DFT results

1. Mo<sub>3</sub>TiCN<sub>3</sub> (P3m1, #156), neutral Ti-on-Mo antisite defect (TiMo) (site 3 of 3), cell size N<sub>atoms</sub> = 32: r2SCAN meta-GGA average nearest-neighbor outward relaxation at the defect site -0.007 angstrom, largest displacement of a host atom 0.019 angstrom
2. Rb3Cr2Cl9 (P63/mmc): r2SCAN meta-GGA a-axis lattice constant 7.023 angstrom, unit cell dimension c 17.79 angstrom; vs observed: a = 6.988, c = 17.633 Å (single crystal, 296 K, single-crystal X-ray diffraction)
3. scheelite zirconium germanate(001) slab, d<sub>slab</sub> = 10.5 Å: r2SCAN meta-GGA E<sub>vac</sub> − E<sub>VBM</sub> 7.83 eV
4. fcc copper, Co on a lattice site (CoCu), 1 out of 27: DFT (PBEsol) near-Fermi-level density of states (DOS, window half-width ≈ 0.4 eV) 0.389 states/eV per atom, spin polarization near E<sub>F</sub> -15.18 %, net spin magnetisation per cell 0.421 μ_B, highest spin magnetic moment among all atomic sites 0.450 μ_B
5. ScTaO4 (Cmmm), (100) surface, 6.7 Å film: r2SCAN meta-GGA EA 5.48 eV
6. MoB<sub>4</sub> (molybdenum tetraboride) (Immm, #71): rev-vdW-DF2 near-Fermi-level density of states (DOS, window half-width ≈ 0.2 eV) 0.084 states/eV per atom
7. NaZnSb (P4/nmm), (100) surface, 8.8 Å film: DFT-LDA E<sub>vac</sub> − E<sub>VBM</sub> 3.37 eV
8. Rb<sub>2</sub>S<sub>3</sub> (rubidium trisulfide) (Cmc2<sub>1</sub>, #36), (100) slab, d<sub>slab</sub> = 3.8 Å: HSE06@PBE computed energy band gap 2.51 eV
9. Hf<sub>6</sub>C<sub>5</sub>(110) slab (C2/m, #12), d<sub>slab</sub> = 14.1 Å: PET-MAD-S 1.6 (machine-learned potential) surface energy per unit area 2.84 J/m²
10. Au<sub>2</sub>Sc, (001)-cut slab, thickness ≈ 13 Å, Cu substituted for the outermost Au: PBEsol+SOC computed energy band gap 0.00 eV
11. germanium-IV(110) slab, 9.8 Å film with H-terminated surfaces: DFT (PBEsol) z<sub>max</sub> − z<sub>min</sub> of the non-H nuclei in the slab 9.437 angstrom, minimum pair distance r<sub>min</sub> (H atoms omitted) 2.415 angstrom
12. Sb<sub>2</sub>Se<sub>2</sub>Te (R3m, #160), free-standing 2D crystal, layer count 3: HSE06@PBE computed energy band gap 0.27 eV
13. ZnCd<sub>2</sub>SSe<sub>2</sub> (Cm, #8): DFT (PBE) a-axis lattice constant 13.91 angstrom, cell parameter along the b axis 4.197 angstrom, unit cell dimension c 5.973 angstrom, ρ 5.053 g cm⁻³, avg. NN distance r<sub>NN</sub> 2.475 angstrom, conventional-cell β 115.2 deg
14. galena (PbS) (Fm-3m), (001) surface, 11.8 Å film: HSE06 hybrid DFT computed minimum direct band gap 1.741 eV; vs observed: bulk PbS (rocksalt, Fm-3m): smallest direct gap = 0.41 eV (300 K)
15. In<sub>2</sub>O<sub>3</sub> (indium oxide) (C2/c, #15), (001) slab, d<sub>slab</sub> = 10.6 Å: DFT (PBEsol) surface energy per unit area 0.88 J/m²
16. NiCu2Al4 (R3m), neutral Ni-on-Al antisite (site 3 of 4), 28-atom cell: DFT (PBE) near-Fermi-level density of states (DOS, window half-width ≈ 0.4 eV) 0.466 states/eV per atom